Crystal; Space group; System; lab value; Theory; Remark; Result
MoW5Al8; Cmmm; -; -; GGA-PBEsol; -; mean density of states in a window of roughly ±0.4 eV centred on E_F 0.687 states/eV per atom
TaW7; Pm-3; -; -; AM05; doubtful; mean density of states in a window of roughly ±0.4 eV centred on E_F 0.498 states/eV per atom
In4Sb3Se; I-42m; Bi atom occupying a Sb lattice site (site 2 of 2), 1 of 12 replaced; -; MS-PBEl; -; mean density of states in a window of roughly ±0.4 eV centred on E_F 0.288 states/eV per atom
L21 TiCu2Al; -; Ta atom occupying a Ti lattice site, 1 of 8 replaced; -; HSE; -; mean density of states in a window of roughly ±0.4 eV centred on E_F 0.325 states/eV per atom
Pd3Au7; C2/m; Pt atom occupying an Au lattice site (site 3 of 4), Pt doping level: 2.86%; -; HSE; -; mean density of states in a window of roughly ±0.4 eV centred on E_F 0.253 states/eV per atom
HfZr2TaSe8; P2/m; neutral missing Se atom (site 2 of 4), 24-atom supercell; -; HSE12; -; mean density of states in a window of roughly ±0.4 eV centred on E_F 0.187 states/eV per atom
La3Fe5O12; Ia-3d; Ca atom occupying a La lattice site, 1 of 12 replaced; -; GGA-PBEsol; doubtful: the cell isn't fully relaxed; "mean density of states in a window of roughly ±0.4 eV centred on E_F 0.425 states/eV per atom; spin polarization P close to the Fermi level -88.43 %; total magnetic moment per cell 69 μB; largest on-site spin moment 3.374 μB"
TiO; P-62m; Ir substituting for Ti (6-fold site), 1 in 18; -; GGA-PBEsol; -; mean density of states in a window of roughly ±0.4 eV centred on E_F 0.217 states/eV per atom
GdRu2Si2; I4/mmm; -; ordered moment 6.98 μB (for Gd, at 5 K, by neutron diffraction, on a powder); HSE; -; "mean density of states in a window of roughly ±0.4 eV centred on E_F 0.348 states/eV per atom; spin polarization P close to the Fermi level -2.99 %; largest on-site spin moment 7.134 μB"
BaMoO3; R-3m; neutral missing Mo atom (site 1 of 2), 30-atom supercell; -; r²SCAN; -; "mean density of states in a window of roughly ±0.4 eV centred on E_F 0.239 states/eV per atom; spin polarization P close to the Fermi level 73.54 %; largest on-site spin moment 0.999 μB"
VMnFeGa; F-43m; -; -; r²SCAN; doubtful; "mean density of states in a window of roughly ±0.4 eV centred on E_F 0.683 states/eV per atom; spin polarization P close to the Fermi level -27.58 %; largest on-site spin moment 3.518 μB"
ScV4Al8; I4/mmm; neutral missing Al atom (12-fold site), 26-atom supercell; -; GGA-PBEsol; -; mean density of states in a window of roughly ±0.4 eV centred on E_F 0.816 states/eV per atom
Ba2IrGaN; P4/mmm; O atom occupying a N lattice site, O doping level: 12.5%; -; r²SCAN; doubtful: the cells may differ in a second way, such as a distortion that only some of them made, so their differences needn't come from the stated change; mean density of states in a window of roughly ±0.4 eV centred on E_F 0.538 states/eV per atom
Ba4PdZn3; Pmm2; -; -; r²SCAN; -; mean density of states in a window of roughly ±0.4 eV centred on E_F 0.828 states/eV per atom
Sr2Ni4Ga3Sn; C222; Pb atom occupying a Ga lattice site (4-fold site), 1 of 9 replaced; -; GGA-PBEsol; -; mean density of states in a window of roughly ±0.4 eV centred on E_F 0.583 states/eV per atom
Y5Pt2Ag; I4/mcm; neutral antisite Y on the Ag sublattice, 32-atom supercell; -; HSEsol; -; mean density of states in a window of roughly ±0.4 eV centred on E_F 0.820 states/eV per atom
TaPtSi; F-43m; -; -; SCAN; -; mean density of states in a window of roughly ±0.4 eV centred on E_F 1.033 states/eV per atom
Zr2MoCu; Fm-3m; neutral missing Mo atom, 32-atom supercell; -; vdW-DF3-opt2; -; mean density of states in a window of roughly ±0.4 eV centred on E_F 0.789 states/eV per atom
Ti6Cr2C3N5; P1; O substituting for N (site 4 of 5), 1 in 10; -; HSE; -; "mean density of states in a window of roughly ±0.4 eV centred on E_F 0.187 states/eV per atom; spin polarization P close to the Fermi level -35.40 %; total magnetic moment per cell 8.094 μB; largest on-site spin moment 2.323 μB"
NiPdZn10; Imm2; -; -; WC; -; mean density of states in a window of roughly ±0.4 eV centred on E_F 0.285 states/eV per atom
Zr3VCo2; Fmm2; -; -; r2SCAN-L; -; mean density of states in a window of roughly ±0.4 eV centred on E_F 1.302 states/eV per atom
V3Al; Pm-3n; Bi substituting for Al, 1 in 8; -; GGA-PBEsol; -; "mean density of states in a window of roughly ±0.4 eV centred on E_F 1.423 states/eV per atom; largest on-site spin moment 0.000 μB"
HfAg3S4; P-43m; Zr substituting for Hf, 1 in 4; -; OFR2; -; mean density of states in a window of roughly ±0.4 eV centred on E_F 0.706 states/eV per atom
Fe4RhPt; F-43m; neutral antisite Rh on the Pt sublattice, 24-atom supercell; -; r²SCAN; -; "mean density of states in a window of roughly ±0.4 eV centred on E_F 0.653 states/eV per atom; spin polarization P close to the Fermi level -54.30 %; total magnetic moment per cell 49.98 μB; largest on-site spin moment 2.941 μB"
TaMoS3Se; P3m1; Sb substituting for Se (next to 3 Ta), 1 in 6; -; HSE06+D3(BJ); -; mean density of states in a window of roughly ±0.4 eV centred on E_F 0.275 states/eV per atom
ZrTi6VN4; Amm2; -; -; MS2; -; mean density of states in a window of roughly ±0.4 eV centred on E_F 0.529 states/eV per atom
Sr2RhAuN; P4/mmm; C atom occupying a N lattice site, 1 of 6 replaced; -; HSE; -; mean density of states in a window of roughly ±0.4 eV centred on E_F 0.332 states/eV per atom
Sc2Ir; Fd-3m; W atom occupying a Sc lattice site (6-fold site), 1 of 16 replaced; -; GGA-PBEsol; -; mean density of states in a window of roughly ±0.4 eV centred on E_F 0.808 states/eV per atom
L12 AuCu3; Pm-3m; Re atom occupying an Au lattice site, 1 of 8 replaced; -; r2SCAN+SOC; -; mean density of states in a window of roughly ±0.4 eV centred on E_F 0.347 states/eV per atom
Mg2ScTi3S8; R-3m; neutral Ti vacancy, 28-atom cell; -; N12; -; mean density of states in a window of roughly ±0.4 eV centred on E_F 0.390 states/eV per atom
La2InGe; Amm2; -; -; N12; -; mean density of states in a window of roughly ±0.4 eV centred on E_F 1.006 states/eV per atom
Ca2Pd2CuGe3; Pm; -; -; r²SCAN; -; mean density of states in a window of roughly ±0.4 eV centred on E_F 0.511 states/eV per atom